Compound & Symmetry & Case & Theory & V/N [Å3/atom] & measured \\
\hline
Zr3Ru6Sn2Ge & Immm & - & r²SCAN-L & 16.4 & - \\
Sc$_2$Cu$_3$In$_2$ & #166 & - & r²SCAN+SOC & 18.3 & - \\
MoRuIrO$_6$ & #156 & ε$_{biax}$ = -0.5% in the (0001) plane & r²SCAN & 9.6 & - \\
B$_3$PAsSb & #156 & - & GGA-PBEsol & 14.3 & - \\
LaCaNiCu & #38 & - & PET-OMat-S (machine-learned potential) & 23.3 & - \\
CaPdN & #123 & - & rev-vdW-DF2 & 16.2 & - \\
HgP$_2$ & #33 & - & PET-OMat-S (machine-learned potential) & 23.9 & - \\
HfSnGe$_2$O$_8$ & #10 & - & GGA-PBEsol & 10.9 & - \\
YAu$_3$B$_2$ & #191 & - & r²SCAN-L & 15.8 & - \\
HfGeS & P4/nmm & - & PET-OMat-S (machine-learned potential) & 17.5 & volume 17.25 Å³/atom (diffraction) \\
PdCu & #166 & - & TM & 13.0 & PdCu (Pm-3m): volume 13.34 Å³/atom (diffraction) \\
Mg$_2$CdZn$_2$S$_5$ & #160 & - & MS0 & 22.0 & - \\
BF$_2$ & #14 & pressure: 4 GPa & r²SCAN+D3(BJ) & 10.8 & BF2 (P21/c) at ambient pressure: volume 14.07 Å³/atom (diffraction) \\
Ir$_2$Cu$_3$ & #12 & - & LDA & 12.4 & - \\
ordered Ta$_{2.5}$Nb$_{0.5}$C$_2$ & #83 & pressure: 1.5 GPa & GGA-PBEsol & 11.8 & - \\
RbVN$_2$ & #122 & - & GGA-PBEsol & 16.8 & - \\